Q: What does hybrid DFT (HSE06) give for Nb₂Pd in I4/mcm, #140?
A: The calculated E_g is 0.0 eV.

Q: What does DFT-PBEsol give for orthorhombic copper germanide ((001)-plane biaxial strain: -1.5%)?
A: The V/N is 12 Å3/atom.

Q: What does PET-MAD-S 1.6 (machine-learned potential) give for orthorhombic copper germanium selenide in Imm2, #44?
A: The formation energy from the elements is -0.3 eV/atom.
In the lab, Cu2GeSe3 (Imm2) shows a formation enthalpy of -173.9 kJ/mol, or -0.3004 eV/atom (298 K, EMF).

Q: What does DFT-PBEsol give for NiPt in R-3m, #166 ((10-10)-plane biaxial strain: +2.25%)?
A: The net magnetic moment μ is 0.5 μ_B/atom.
Measurements on unstrained Ni0.5Pt0.5 (alloy, Fm-3m) find a saturation moment per atom of 0.22 μB (average moment per atom).

Task: estimate the DFT-PBEsol result for CrMoCo₈ in P4/m, #83 (remark: doubtful).
Answer: electronic DOS in a window of about ±0.2 eV centered on the Fermi energy 1.394 states/eV per atom, spin polarisation of the electronic states near the Fermi level -23.20 %, G_Hill 125.3 GPa, Hill-averaged Young's modulus 319.7 GPa, stiffness matrix element C11 368.5 GPa and stiffness matrix element C12 143.2 GPa

Task: estimate the DFT-PBEsol result for H₄SnNCl₃ in R3, #146.
Answer: formation energy from the elements -0.8 eV/atom

Task: estimate the MACE-MPA-0+D3(BJ) (machine-learned potential) result for aluminum niobate in Cmmm, #65 ((100)-plane biaxial strain: -1%).
Answer: strain energy 3.634 meV atom⁻¹ and mean in-plane stress (negative in compression) -5.691 GPa

Task: estimate the hybrid DFT (HSE06) result for ScInGa₂N₄ in P2/m, #10 (+3% axial strain along [001] at fixed cross-section).
Answer: calculated E_g^dir 1.898 eV

Q: What does DFT (r2SCAN) give for V2SiMoC4 in P3m1 (-1.5% biaxial strain in the (0001) plane, other dimensions held)?
A: The electronic DOS in a window of about ±0.2 eV centered on the Fermi energy is 0.455 states/eV per atom, the strain energy is 7.660 meV atom⁻¹ and the mean in-plane stress (negative in compression) is -7.417 GPa.

Task: estimate the DFT (r2SCAN) result for LuZrTi₂P₂ in I4mm, #107 ((001)-plane biaxial strain: +1.5%).
Answer: lowest zone-center optical phonon frequency (negative if imaginary) 123.3 1/cm

Task: estimate the DFT-PBEsol result for Be₂CdZnTe₂Se₂ in Pmm2, #25 (remark: doubtful).
Answer: static dielectric constant 10

Q: What does DFT (r2SCAN) give for Ir3Ga in P4/mmm?
A: The crystallographic density D_x is 18.97 g/cm^3, the ⟨d_NN⟩ is 2.689 Å, the lattice parameter along the a axis is 2.755 Å, the cell length c is 7.456 Å and the average Ga-site bond length (12 nearest neighbors) is 2.707 Å.

Q: What does DFT (r2SCAN) give for LaAs2O4I in P4/mmm?
A: The formation energy from the elements is -1.7 eV/atom.

Task: estimate the DFT-PBEsol result for Al₆As₅Sb in P-4m2, #115.
Answer: K_0 68 GPa

Q: What does DFT (r2SCAN) give for LiBiS₂ in R-3m, #166?
A: The lattice parameter along the a axis is 3.958 Å, the cell length c is 18.92 Å, the crystallographic density D_x is 5.435 g/cm^3, the ⟨d_NN⟩ is 2.754 Å, the min. S–1NN distance is 2.730 Å and the longest center-to-vertex distance in the S coordination polyhedron is 2.824 Å.

Q: What does PET-OMAD-S (machine-learned potential) give for Zn₄SnS₃Se₂ in Imm2, #44 (remark: without LO-TO splitting)?
A: The highest Γ-point phonon frequency is 248 1/cm.